First-principles data

Task: estimate the PBE+U result for GdVO4 (I41/amd).
Answer: spin moment of gadolinium 6.83 μB

Q: What does PBE+D3 give for hexagonal Laves phase GdRu2?
A: The spin moment of gadolinium is 6.98 μB and the spin moment of ruthenium is 0.16 μB.

Q: What does HSE06+D3 give for BiGdPd (F-43m)?
A: The spin moment of gadolinium is 7.06 μB.

Task: estimate the DFT-HSE06 result for C15 Fe2Gd (Fd-3m).
Answer: spin moment of gadolinium 7.79 μB and spin moment of iron 3.01 μB

Q: What does PBE+D3 give for AgGdGe (P-62m)?
A: The spin moment of gadolinium is 6.98 μB.

Q: What does revPBE give for GdRh2Si2 (I4/mmm)?
A: The spin moment of gadolinium is 7.02 μB.

Q: What does RPBE give for C15 GdRh2?
A: The spin moment of gadolinium is 7.00 μB.

Q: What does r2SCAN+U give for gadolinium cuprate (I4/mmm)?
A: The spin moment of gadolinium is 6.85 μB and the spin moment of copper is 0.56 μB.

Q: What does BLYP give for Ba2GdInTe5 (Cmc21)?
A: The spin moment of gadolinium is 6.88 μB.

Task: estimate the optB86b-vdW result for GdS3Sc (Pnma).
Answer: spin moment of gadolinium 6.89 μB

Q: What does DFT-r2SCAN give for GdC2 (I4/mmm)?
A: The spin moment of gadolinium is 6.93 μB.

Task: estimate the r2SCANh result for Ca4GdO(BO3)3 (Cm).
Answer: spin moment of gadolinium 6.86 μB

Task: estimate the r2SCAN0 result for GdNi (Cmcm).
Answer: spin moment of gadolinium 7.21 μB and spin moment of nickel 0.51 μB
As measured, it has an ordered moment of 0.11 μB (orthorhombic CrB type, for Ni, 25 K, Ni L2).

Task: estimate the RPBE result for GdFe3(BO3)4 (R32).
Answer: spin moment of gadolinium 6.83 μB and spin moment of iron 3.83 μB

Task: estimate the DFT-HSE06 result for GdScO3 (Pnma).
Answer: spin moment of gadolinium 6.86 μB

Q: What does B3LYP give for CsGdCdSe3 (Cmcm)?
A: The spin moment of gadolinium is 7.00 μB.

Q: What does DFT-HSE06 give for GdIn3 (Pm-3m)?
A: The spin moment of gadolinium is 7.19 μB.

Task: estimate the DFT-r2SCAN result for CsGdTe3Zn (Cmcm).
Answer: spin moment of gadolinium 7.02 μB

Task: estimate the B3LYP result for GdMnO3 (Pnma).
Answer: spin moment of gadolinium 6.86 μB and spin moment of manganese 3.27 μB

Q: What does rVV10 give for GdPt (Pnma)?
A: The spin moment of gadolinium is 6.96 μB.

Task: estimate the r2SCANh result for GdPt2 (Fd-3m).
Answer: spin moment of gadolinium 7.13 μB

Task: estimate the optB86b-vdW result for B3Cd4GdO10 (Cm).
Answer: spin moment of gadolinium 6.78 μB

Task: estimate the DFT-PBEsol result for GdPd3 (Pm-3m).
Answer: spin moment of gadolinium 6.93 μB

Q: What does BLYP give for gadolinium orthoferrite (Pnma)?
A: The spin moment of gadolinium is 6.79 μB and the spin moment of iron is 3.54 μB.

Task: estimate the r2SCAN+D4 result for Gd(NO3)(OH)2 (P21).
Answer: spin moment of gadolinium 6.89 μB

Task: estimate the PBE+D3 result for gadolinium aluminate perovskite.
Answer: spin moment of gadolinium 6.80 μB
In the lab, GdAlO3 (Pnma) shows an ordered moment of 6.1 μB (for Gd, below 0.83 of the Néel temperature, neutron diffraction).

Q: What does r2SCAN+D4 give for hcp gadolinium (P63/mmc)?
A: The spin moment of gadolinium is 7.58 μB.
In experiments on it, the ordered moment is 6.44 μB (single crystal, for Gd, local 4f moment by spin density integration, below saturation at unstated measurement temperature, excludes conduction electron polarization, polarized neutron diffraction).

Q: What does DFT-PBE give for Gd5Si3 (P63/mcm)?
A: The spin moment of gadolinium is 7.15 μB.

Task: estimate the DFT-r2SCAN result for Ba2GdInSe5 (Cmc21).
Answer: spin moment of gadolinium 6.98 μB

Q: What does DFT-PBE give for GdRh (Pm-3m)?
A: The spin moment of gadolinium is 6.96 μB and the spin moment of rhodium is 0.09 μB.

Q: What does vdW-DF3-opt2 give for gadolinium monosilicide (Pnma)?
A: The spin moment of gadolinium is 7.03 μB.

Task: estimate the revPBE+D3 result for GdPd (Cmcm).
Answer: spin moment of gadolinium 6.97 μB